{"compound": "monoclinic GeO8Si2Sn", "space_group": "#6", "system": "at a pressure of 2.5 GPa", "method": "GW (G₀W₀@PBE)", "calculated direct band gap [eV]": 4.208}
{"compound": "tetragonal SeTeZn2", "space_group": "#115", "system": "+1% biaxial (100) strain at constant perpendicular cell length", "method": "DFT-r2SCAN", "calculated direct band gap [eV]": 1.421, "experiment": "unstrained ZnSe0.5Te0.5 (alloy, F-43m): band gap = 2.3 eV"}
{"compound": "Ge7Si", "space_group": "Cm", "method": "DFT-PBEsol", "calculated direct band gap [eV]": 0.190}
{"compound": "BeO3P", "system": "ultrathin sheet", "method": "DFT-HSE06", "calculated direct band gap [eV]": 5.378}
{"compound": "monoclinic HfS8Sn2Zr", "space_group": "#6", "system": "biaxially strained by -2% in the (001) plane", "method": "HSE06+D3(BJ)-ATM", "calculated direct band gap [eV]": 1.965}
{"compound": "Hf2ZrS2Se4", "system": "sheet, +2.25% uniaxial strain in its plane, at right angles to a shortest lattice vector", "method": "DFT (LDA)", "calculated direct band gap [eV]": 1.213}
{"compound": "inverse spinel Mg2O4Sn", "space_group": "#74", "method": "HSE06@PBE", "calculated direct band gap [eV]": 4.161}
{"compound": "wurtzite AlAs", "method": "DFT-HSE06", "calculated direct band gap [eV]": 2.627, "experiment": "AlAs (F-43m): smallest direct gap = 3.02 eV (298 K, at zone centre)"}
{"compound": "rhombohedral AlGaN4Sc2", "space_group": "#160", "system": "at a pressure of 9 GPa", "method": "DFT-PBEsol", "calculated direct band gap [eV]": 1.361}
{"compound": "HgHF", "space_group": "F-43m", "method": "DFT-PBEsol", "calculated direct band gap [eV]": 1.238}
{"compound": "InAlN2", "space_group": "R-3m", "method": "DFT-HSE06", "calculated direct band gap [eV]": 3.272, "experiment": "Al0.5In0.5N (alloy, wurtzite, P63mc): optical gap = 2.56 eV (film, sputtered on sapphire, degenerate n-type 10^20-10^21 cm-3, Burstein-Moss shifted)"}
{"compound": "KI", "space_group": "Fm-3m", "method": "GW (G₀W₀@PBE)", "calculated direct band gap [eV]": 6.164, "experiment": "band gap = 6.2 eV (rocksalt)"}
{"compound": "Pb2AlSbO6", "space_group": "P4/mmm", "method": "HSE06@PBE", "calculated direct band gap [eV]": 2.227}
{"compound": "S3Sb2", "system": "ultrathin sheet", "method": "PBEsol+D3", "calculated direct band gap [eV]": 0.991}
{"compound": "tetragonal CdLi2Se4Si", "space_group": "#82", "system": "biaxially strained by -1.2% in the (001) plane", "method": "DFT (LDA)", "calculated direct band gap [eV]": 2.457}
{"compound": "2H-CSi", "method": "PBE0@PBE", "calculated direct band gap [eV]": 5.739, "experiment": "CSi (cubic, F-43m): smallest direct gap = 6.0 eV (300 K)"}
{"compound": "monoclinic O4ScTa", "space_group": "#14", "system": "biaxially strained by -2.4% in the (001) plane", "method": "optB88-vdW", "calculated direct band gap [eV]": 3.919}
{"compound": "cubic FRb", "space_group": "#225", "system": "lattice fixed to that of KF", "method": "MS2", "calculated direct band gap [eV]": 7.146, "experiment": "unstrained FRb (rock salt, Fm-3m): band gap = 10.3 eV (mostly low-temperature values)"}
{"compound": "chalcopyrite CdGeP2", "space_group": "I-42d", "method": "HSE06@PBE", "calculated direct band gap [eV]": 1.555, "experiment": "band gap = 1.72 eV (chalcopyrite, 298 K, direct)"}
{"compound": "O2-CoLiO2", "method": "GW (G₀W₀@PBE)", "calculated direct band gap [eV]": 2.125}
{"compound": "monoclinic InN4Sc2Y", "space_group": "#12", "method": "PBE0", "calculated direct band gap [eV]": 3.010}
{"compound": "WMo3S8", "space_group": "Imm2", "system": "-0.5% biaxial strain in the (010) plane", "method": "PBE+D3(BJ)", "calculated direct band gap [eV]": 1.465}
{"compound": "orthorhombic MgO2Zn", "space_group": "#26", "method": "PBE0@PBE", "calculated direct band gap [eV]": 4.613, "experiment": "MgO2Zn (alloy, P63mc): band gap = 4.5 eV (film)"}
{"compound": "Hf2ZrSnO8", "space_group": "I-42m", "method": "HSE06@PBE", "calculated direct band gap [eV]": 5.670}